DFT results

PBEsol gives ScRhNiCu [F$\bar{4}$3m] a calculated VBM–CBM gap of 0.00 eV.

HSE06 gives triclinic CaGe$_{2}$O$_{5}$ (ε$_{biax}$ = -1% in the (100) plane) a calculated E$_{g}$^dir of 4.814 eV, a strain energy E$_{s}$ of 2.179 meV/atom and an average in-plane stress (σ$_{xx}$ + σ$_{yy}$)/2 (tensile > 0) of -3.081 GPa.

r²SCAN+rVV10 predicts that HfRuIrAl [F$\bar{4}$3m] has a cell volume per atom of 15.1 Å3/atom.

LDA gives Pb$_{3}$SnS$_{4}$ [P4/mmm] a cell volume per atom of 24.4 Å3/atom.

r2SCAN gives MgZrN$_{2}$ [R$\bar{3}$m] an elastic tensor component C$_{44}$ of 100.6 GPa, a max. Γ phonon freq. (computed cell) of 643.0 cm⁻¹, a Poisson's ratio (Hill) of 0.215, a longitudinal sound speed in the polycrystalline material of 8.438 km/s, a v$_{t}$ (polycrystal) of 5.083 km/s and an elastic Debye temperature θ$_{D}$ of 742.6 K.

vdW-DF3-opt2 gives Pd$_{2}$AgZn$_{6}$ [P$\bar{6}$2m] a cell volume per atom of 14.7 Å3/atom.

PBEsol gives PtZnSi [F$\bar{4}$3m] a mean density of states in a window of roughly ±0.2 eV centred on E$_{F}$ of 0.383 states/eV per atom, an average Fermi velocity of 10.21 10⁵ m/s, a Hill shear modulus of 13.30 GPa, a Hill-averaged Young's modulus of 38.78 GPa, an elastic tensor component C$_{11}$ of 165.2 GPa and an elastic tensor component C$_{12}$ of 146.6 GPa.

PBEsol gives RuRhNiAl$_{3}$ [P4mm] an E$_{f}$ of -0.82 eV atom⁻¹.

WC gives IrAlO$_{4}$ [Cmmm] a mean density of states in a window of roughly ±0.2 eV centred on E$_{F}$ of 0.397 states/eV per atom.

HSE06 predicts that Mo$_{2}$P$_{3}$ [P$\bar{6}$m2] (+2.25% biaxial strain parallel to (0001), zero out-of-plane strain) has a mean density of states in a window of roughly ±0.2 eV centred on E$_{F}$ of 0.150 states/eV per atom, a strain energy E$_{s}$ of 17.80 meV/atom and an average in-plane stress (σ$_{xx}$ + σ$_{yy}$)/2 (tensile > 0) of 7.916 GPa.

In the lab, NiS (R3m) shows a highest zone-centre phonon of 370 cm⁻¹ (Raman). rVV10 predicts that NiS [R$\bar{3}$m] (remark: without LO-TO splitting) has a top zone-centre optical mode of 313 cm⁻¹.

r2SCAN gives ScPtLi$_{2}$ [P4/mmm] (P = 10 GPa) a unit-cell edge length a of 3.652 Å, a c-axis lattice parameter of 4.464 Å, a density ρ of 7.081 g/cm^3, an average nearest-neighbor distance of 2.583 Å and a mean bond length between the Li site and its 12 nearest neighbours of 2.783 Å.

r2SCAN predicts that GaAlB$_{2}$N$_{4}$ [R3m] has a cell volume per atom of 8.4 Å3/atom.

PBEsol predicts that ZrTiIr [Imma] has a lowest ω$_{opt}$(Γ) (< 0 if imaginary) of 93.63 cm⁻¹, an electron-phonon coupling constant λ of 0.390 and an electron mean free path at 300 K of 3.773 nm.

PBEsol gives YScB$_{4}$ [Pmma] (periodic 2/2 multilayer) an E$_{f}$ of -0.73 eV atom⁻¹.

r²SCAN+D3(BJ) gives Sc$_{3}$AsS$_{2}$Se$_{4}$ [Cm] a density ρ of 4.320 g/cm^3, an average nearest-neighbor distance of 2.538 Å, a unit-cell edge length a of 18.59 Å, a cell length b of 3.744 Å, a c-axis lattice parameter of 6.556 Å and a lattice parameter β (conventional cell) of 96.61 °.